crystal	symmetry	functional	result	measured
Ce3Ga3Ge2O10S3	P-62c	r2SCAN+D3	formation energy -2.38 eV per atom	-
In2BP3O12	P63/m	PBE0	calculated band gap 6.84 eV	-
Tb3Fe5O12	Ia-3d	revPBE	volume 12.3 Å³ per atom	volume 12.02 Å³/atom (diffraction)
SrMgSnSe4	Fdd2	SCAN	lattice constant a 21.850 Å; lattice constant b 22.001 Å; lattice constant c 13.439 Å	a = 21.76, b = 21.858, c = 13.406 Å (293 K, diffraction, on the paper's own axes)
CoP2	P21/c	r2SCAN-L	formation energy -0.51 eV per atom	-
BaGd2ZnO5	Pnma	revPBE	spin moment of Gd 6.81 μB	-
AuIn2	Fm-3m	revPBE+D3	bulk modulus 65 GPa	-
defect chalcopyrite CdGa2S4	I-4	OFR2	volume 22.3 Å³ per atom	volume 22.37 Å³/atom (diffraction)
Ba2InSbSe5	Cmc21	optB86b-vdW	calculated least direct gap 1.13 eV	-
Rb4Ge(P2S6)2	C2/c	rev-vdW-DF2	lattice constant a 12.155 Å; lattice constant b 7.995 Å; lattice constant c 23.609 Å; cell angle β 99.95 degrees	-
CsCl-type HfRh	-	DFT-PBE	spin moment of Rh 0.00 μB	-
InPS4	I-4	DFT-PBEsol	lattice constant a 5.658 Å; lattice constant c 8.974 Å	a = 5.623 Å (tetragonal)